Computed values

TPSS predicts that CsCoCl3 (cesium trichlorocobaltate(II)) (P63/mmc, no. 194) ((0001) plane strained biaxially by +2.25%) has a max. atomic spin moment ms of 2.542 μ_B. In experiments on CsCoCl3 (P63/mmc), the ordered moment is 3.11 μB (for Co, extrapolated to 0 K, by neutron diffraction, on a single crystal).
DFT-HSE06 gives NiTiGe (P-6m2, no. 187) (same cell size and shape as TiIrGe) (remark: doubtful) a max. atomic spin moment ms of 0.504 μ_B.
DFT-PBEsol gives hexagonal neodymium sesquioxide a max. atomic spin moment ms of 2.828 μ_B. Measurements on Nd2O3 (P-3m1) find an ordered moment of 1.87 μB (trigonal A-type, ceramic, for Nd, 0.28 K, neutron powder diffraction).
DFT-r2SCAN predicts that RuTiBa4O8 (Cmmm, no. 65) (-0.5% axial strain in the [010] direction) has a max. atomic spin moment ms of 1.415 μ_B, a strain energy of 0.246 meV atom⁻¹ and a uniaxial stress σ (positive in tension) of -0.807 GPa.
DFT (LDA) gives Pd4Fe (I4/m, no. 87) (parallel spin alignment) a max. atomic spin moment ms of 3.230 μ_B.
DFT-r2SCAN predicts that Cs2FeBrF6 (I4/mmm) (+1.2% uniaxial strain along [110]) has a max. atomic spin moment ms of 4.218 μ_B, a strain energy of 0.175 meV atom⁻¹ and a uniaxial stress σ (positive in tension) of 0.525 GPa.
DFT-PBEsol predicts that CrV2C6 (P6/mmm, no. 191) (same cell size and shape as V2CrB6) (remark: doubtful) has a max. atomic spin moment ms of 1.144 μ_B.
DFT-PBEsol predicts that NiBaO2 (P3121, no. 152) (120-degree spin ordering) (remark: doubtful) has a max. atomic spin moment ms of 1.015 μ_B and an energy relative to the FM-initialized state of 17.95 meV per Ni atom.
DFT-HSE06 gives GdRbS2 (P63/mmc, no. 194) a max. atomic spin moment ms of 6.865 μ_B.
DFT (LDA) predicts that Zr2FeZn3 (P63/mmc) (remark: doubtful) has a max. atomic spin moment ms of 1.250 μ_B.
DFT-HSE06 predicts that ZnFe2O4 (zinc iron oxide) (I41/amd, no. 141) has a max. atomic spin moment ms of 4.205 μ_B. As measured, ZnFe2O4 (Fd-3m) has an ordered moment of 3 μB (single crystal, for Fe, 6 K, single-crystal neutron diffraction).
DFT-PBEsol predicts that EuNiPb3 (I4mm) has a max. atomic spin moment ms of 6.607 μ_B.
DFT-r2SCAN gives SnMnNa2O4 (P2/m, no. 10) (ferromagnetic (001) planes stacked antiferromagnetically) a max. atomic spin moment ms of 4.514 μ_B and an energy relative to the FM-initialized state of -2.21 meV per Mn atom.
DFT-HSE06 predicts that SnCoFeCuGe (Pmma, no. 51) (↑↓↑↓ spin order) has a max. atomic spin moment ms of 2.696 μ_B.
DFT-r2SCAN predicts that OsTe2Br12 (C2/m) has a max. atomic spin moment ms of 1.332 μ_B.
DFT-HSE06 predicts that FeMnCsCl6 (P312, no. 149) (remark: not the ground state) has a max. atomic spin moment ms of 4.627 μ_B.